{"formula": "Mo1 N3 Ta2", "sg": "R32", "xc": "r2SCAN", "volume [Å³/atom]": 11}
{"formula": "wurtzite Si0.5Ge0.5", "sg": "P6_3mc", "xc": "GFN1-xTB (tight binding)", "volume [Å³/atom]": 23}
{"formula": "1T-hafnium disulfide", "sg": "P-3m1", "xc": "r2SCAN+D3(BJ)", "volume [Å³/atom]": 22}
{"formula": "ordered InSe0.5S0.5", "sg": "Cm", "xc": "r2SCAN+D4", "volume [Å³/atom]": 28}
{"formula": "ordered IrAl0.5Ga0.5", "sg": "P4/mmm", "xc": "PET-OMAD-S (machine-learned potential)", "volume [Å³/atom]": 14}
{"formula": "ordered AlP0.2As0.8", "sg": "I-4", "xc": "PBEsol", "volume [Å³/atom]": 22}
{"formula": "O3 Rb1 W1", "sg": "Pm-3m", "xc": "PBEsol", "volume [Å³/atom]": 12}
{"formula": "platinum disulfide", "sg": "P-3m1", "xc": "PBE+D3(BJ)", "volume [Å³/atom]": 17, "experiment": "volume = 18.26 Å³/atom (diffraction)"}
{"formula": "B1 hafnium carbide", "xc": "PET-MAD-S 1.6 (machine-learned potential)", "volume [Å³/atom]": 12}
{"formula": "Au1 Co1 Li2 Mg4", "sg": "R-3m", "xc": "PBEsol", "volume [Å³/atom]": 16}
{"formula": "gamma′-AlNi3", "xc": "PBEsol", "volume [Å³/atom]": 11}
{"formula": "Ag3 C2 Na1 O6", "sg": "P-3m1", "xc": "r2SCAN", "volume [Å³/atom]": 13}